Computed values

(11-20)-oriented TlYS2 surface in No. 166, 4.0-Å-thick slab by r2SCAN => E_surf 0.54 J/m2
Ba2HfO4 in I4/mmm, neutral Cu interstitial, 35-atom cell by LDA+U (remark: doubtful) => net magnetic moment of the simulation cell (spin only) 0.003 μ_B, max. atomic spin moment ms 0.000 μ_B
HfWN2 in No. 187, P at the N position (P_N), substituted fraction x = 1/18 by WC => average DOS within approximately ±0.4 eV of the Fermi level 0.349 states/eV per atom
TiAl in C2/m, (010) surface, 13.2 Å film by r2SCAN => calculated band-gap energy 0.00 eV [lab value: bulk TiAl (P4/mmm): band gap 0 eV (metallic, no gap)]
Mo2Se3Te in P3m1, In substituting for Mo (next to 3 Se and 3 Te), 1 in 8 by LDA (remark: doubtful) => net magnetic moment of the simulation cell (spin only) 0.000 μ_B, max. atomic spin moment ms 0.000 μ_B
Ca2Nb2O7 in Fd-3m, Zr substituting for Nb, 1 in 8 by PBE (remark: doubtful: it includes the strain energy of another functional's geometry) => substitutional energy -0.43 eV
MgSn5O6 in No. 8, 2D slab, 2 monolayers by PBE+D3(BJ) (remark: doubtful) => ionization potential (IP) 4.81 eV
SnMgTiTe4, 2D slab by PBE (remark: doubtful) => workfunction 4.83 eV
(111)-oriented diamond cubic Si surface, hydrogen-terminated film, 18.9 Å thick by PBE => ionization potential (IP) 4.73 eV
ordered Zr0.5Ti0.5H in No. 47, neutral missing Zr atom (V_Zr), 32 atoms/cell by rev-vdW-DF2 => average DOS within approximately ±0.4 eV of the Fermi level 0.618 states/eV per atom
2H-MoS2 in P63/mmc, Ta substituting for Mo, 1 in 8 by optB88-vdW (remark: doubtful: it includes the strain energy of another functional's geometry) => substitutional energy -0.50 eV
Mg2ZrO4 in No. 74, neutral missing Zr atom (V_Zr), 28 atoms/cell by LDA => net magnetic moment of the simulation cell (spin only) 4 μ_B, max. atomic spin moment ms 0.633 μ_B
ordered Sn0.5Ge0.5S in No. 26, 2D slab, 2 monolayers by rVV10 (remark: doubtful) => ionization potential (IP) 4.46 eV
CuO in No. 131 by PBE => average DOS within approximately ±0.2 eV of the Fermi level 0.540 states/eV per atom, avg. Fermi velocity vF 3.051 10⁵ m/s
(100)-oriented CoNiSi4 surface in No. 59, 7.5-Å-thick slab by PBEsol => workfunction 5.06 eV
Cd3InGaSnO8 in No. 8 by LDA => mixing energy relative to Cd3Ga2SnO8 and Cd3In2SnO8 in the Cm structure -13.96 meV per atom
2H-WTe2 in No. 194, 2D slab, 1-layer by LDA => CBM depth below vacuum 3.68 eV
(110)-oriented ordered Ti0.5Zr0.5N surface in No. 123, 11.0-Å-thick slab by r2SCAN => E_surf 1.45 J/m2
Au5CuSn6 in R-3 by LDA (VWN) => average DOS within approximately ±0.4 eV of the Fermi level 0.352 states/eV per atom
ZrNiGe2 in Pmn21, (100) surface, 5.9 Å film by RPBE => calculated band-gap energy 0.00 eV
ordered HfSe0.5Te1.5 in No. 156, Bi at the Te position (Bi_Te) (site 3 of 3), substituted fraction x = 1/12 by r²SCAN+rVV10 => substitutional energy 1.91 eV
Mg4ZnO5 in C2/m by PBEsol => min. optical phonon freq. at Γ (imag. as negative) 144.3 1/cm
MgGeCSe in No. 25 by PBE+D3 (remark: doubtful: the gap is so narrow that the bands may be inverted) => conduction-band effective mass 0.34 m_0
Hf4CN3 in No. 221, neutral missing Hf atom (V_Hf) (next to 2 C and 4 N), 32-atom supercell, elemental reference states by r2SCAN (remark: doubtful) => E_form 3.45 eV